crystal & symmetry & case & functional & remark & result & experiment \\
\hline
half-Heusler TaRuSb & - & $\mathrm{Ru_{Sb}}^{0}$ defect, 24 atoms per supercell & DFT-PBE & doubtful: the moment doesn't fit the electron count, so bands are partly filled on this k-mesh & total spin magnetic moment of the cell 0.785 Bohr magnetons; maximum local spin moment 0.273 Bohr magnetons & - \\
YVS6 & Pm & sheet, 1 layer & PET-OMat-S (machine-learned potential) & doubtful: it includes the strain energy of another functional's geometry & heat of formation -0.8 eV atom⁻¹ & - \\
K-Mg-Bi compound KMgBi & P4/nmm & - & DFT-PBEsol & - & average volume per atom 33 Å³ per atom & - \\
HfZr$_3$CN$_3$ & Amm2 & $\mathrm{N_{i}}^{0}$ defect, 32 atoms per supercell & DFT-PBE & - & average DOS within approximately ±0.4 eV of the Fermi level 0.254 states/eV per atom & - \\
cobalt gold silicide (CoAuSi$_2$) & Pmn2$_1$ & (100) surface plane, slab thickness = 10.5 Å & DFT-PBEsol & - & average DOS within approximately ±0.2 eV of the Fermi level 0.521 states/eV per atom & - \\
titanium nickel silicide (TiNiSi$_4$) & R$\bar{3}$m & (11$\bar{2}$0) surface plane, slab thickness = 5.5 Å & vdW-DF-cx & - & work function Φ 4.5 eV & - \\
Na$_4$OBr$_2$(001) slab & I4/mmm & slab thickness = 7.3 Å & DFT (LDA) & - & conduction band minimum below the vacuum level 2.3 eV & - \\
ordered Ge$_{0.5}$Si$_{0.5}$O$_2$(010) slab & Cmmm & slab thickness = 12.4 Å & MACE-MPA-0 (machine-learned potential) & - & E$_{surf}$ 1.0 J/m² & - \\
Pb3ZrHf2O9 & Amm2 & - & DFT-PBEsol & - & heat of formation -2.6 eV atom⁻¹ & - \\
AlB$_2$ (aluminum diboride) & P6/mmm & (11$\bar{2}$0) surface plane, slab thickness = 6.0 Å & DFT-PBE & doubtful: it includes the strain energy of another functional's geometry & E$_{surf}$ 2.3 J/m² & - \\
body-centered cubic niobium & - & $\mathrm{Vac_{Nb}}^{0}$ defect, 32 atoms per supercell & DFT-PBE & - & mean outward relaxation of the nearest neighbours around the defect -0.143 Å; maximum host-atom displacement 0.143 Å & - \\
Ag-Al compound AgAl & P$\bar{6}$m2 & (11$\bar{2}$0) surface plane, slab thickness = 7.3 Å & revPBE+D3(BJ) & - & work function Φ 4.1 eV & - \\
Ag (silver) & Fm$\bar{3}$m & (001) surface plane, slab thickness = 4.0 Å & SCC-DFTB (tight binding) & - & E$_{surf}$ 1.2 J/m² & Ag (Fm-3m): mean surface energy 1.14 J/m² \\
HfGeSi$_4$N$_8$ & I$\bar{4}$ & $\mathrm{Ge_{Si}}^{0}$ defect, 28-atom cell, μ$_i$ = μ$_i$(pure element) & DFT-PBEsol & - & energy of formation 2.3 eV & - \\
magnesium cadmium calcium oxide (MgCdCaO$_3$) & C2/m & - & DFT-PBEsol & - & effective mass of electrons 0.32 m_0 & - \\
sodium manganese phosphide (NaMnP) & P4/nmm & - & DFT-PBE & - & length of lattice vector a 3.755 Å; c-axis length 7.081 Å; ρ$_{calc}$ 3.622 g cm⁻³; mean distance to the closest neighbouring atom 2.502 Å; shortest interatomic distance 2.299 Å & a = 4.07 Å (powder, 15 K, neutron diffraction), density 3.13 g/cm³ (Cu2Sb type, measured density) \\
GaAlP2 & P3m1 & (11-20) surface, 3.8 Å film & DFT-PBE & - & E$_{surf}$ 0.6 J/m² & - \\
GeSi5 & Imm2 & (100) surface, 3.9 Å film, hydrogen-capped & LAK & doubtful: it includes the strain energy of another functional's geometry & γ (relative to bulk and molecular H$_2$) 0.060 J/m² & - \\
Rh-Pt compound RhPt & P4/mmm & (110) surface plane, slab thickness = 5.8 Å & DFT (LDA) & - & average DOS within approximately ±0.2 eV of the Fermi level 1.823 states/eV per atom & - \\
Cd$_6$SSe$_2$Te$_3$ & Cm & - & PET-OMAD-S (machine-learned potential) & - & average volume per atom 30 Å³ per atom & - \\
ordered Sc$_{0.5}$In$_{0.5}$N & Pmmn & - & DFT-PBE & - & ε$_s$ 48 & - \\
Sb$_3$GaSe$_2$S$_2$Te$_2$ & Cm & - & DFT (LDA) & doubtful: it includes the strain energy of another functional's geometry & mixing energy relative to Sb$_3$GaSe$_4$Te$_2$ and Sb$_3$GaS$_4$Te$_2$ in the Cm structure 15.08 meV/atom & - \\
Cd$_6$S$_4$TeSe & Cm & - & PET-MAD-S 1.6 (machine-learned potential) & - & average volume per atom 22 Å³ per atom & - \\
CrSi2 & I4/mmm & - & SevenNet-l3i5 (machine-learned potential) & - & heat of formation -0.4 eV atom⁻¹ & CrSi2 (C40, P6222): formation enthalpy -24 kcal/mol \\